Computed values

We ran vdW-DF2 on Y4C2Te (#11) and found that its near-Fermi-level density of states (DOS, window half-width ≈ 0.4 eV) is 0.508 states/eV per atom. When Y2CoIr2Rh (#12) is calculated with hybrid DFT (HSE06), the polycrystalline transverse sound velocity is 2.415 km/s and the Debye characteristic temperature from elastic data is 314.9 K. We ran vdW-DF2 on CrCo2Ni9 (#123) and found that its near-Fermi-level density of states (DOS, window half-width ≈ 0.4 eV) is 1.453 states/eV per atom, its spin polarization ratio near the Fermi energy is -32.54 % and its maximum site-projected spin moment is 1.633 μB. We ran r²SCAN+D3(BJ) on Ta substituting for Cu (site 1 of 2) in Cu3Nb2O8 (P-1) (1 in 6) (remark: not the ground state) and found that its total spin magnetic moment of the cell is 2 μB and its maximum site-projected spin moment is 0.617 μB. We ran DFT (PBEsol) on hcp Ni (P63/mmc) and found that its near-Fermi-level density of states (DOS, window half-width ≈ 0.4 eV) is 1.679 states/eV per atom, its spin polarization ratio near the Fermi energy is -66.44 % and its maximum site-projected spin moment is 0.590 μB. Measurements on Ni (Fm-3m) find an ordered moment of 0.6 μB (for Ni, reduced to saturation at 0 K). When Mo substituting for Ti in Ti2GaC MAX phase (P63/mmc) (1 in 16) is calculated with r²SCAN-L (remark: doubtful: it includes the strain energy of another functional's geometry), the ΔE_sub is 0.80 eV. When the (101) surface of Sc5Pd4Au (P4/mmm) (12.8 Å film) is calculated with r²SCAN+SOC (remark: doubtful: it includes the strain energy of another functional's geometry), the surface energy is 1.65 J/m². When HfSSe (#8) is calculated with r²SCAN+D3(BJ), the theoretical bandgap energy is 1.01 eV. When LiTiPtGa (#129) is calculated with PBEsol+DMFT, the maximum dynamically screened moment of a d shell in the paramagnetic state is 0.102 μB, the largest instantaneous d-shell moment m_inst is 1.605 μB and the m*/m_band is 1.137. We ran hybrid DFT (HSE06) on Nb4RhPt3 (#123) and found that its near-Fermi-level density of states (DOS, window half-width ≈ 0.2 eV) is 0.560 states/eV per atom. When neutral Sc_i in Sc4InN3 (#194) (48-atom cell, from the pure elements) is calculated with DFT-LDA (remark: doubtful: it includes the strain energy of another functional's geometry), the energy of formation is 1.72 eV. When a (10-11)-oriented surface of La4InGa2 (#166) (13.4 Å film) is calculated with hybrid DFT (HSE06) (remark: doubtful: it includes the strain energy of another functional's geometry), the surface energy is 0.84 J/m².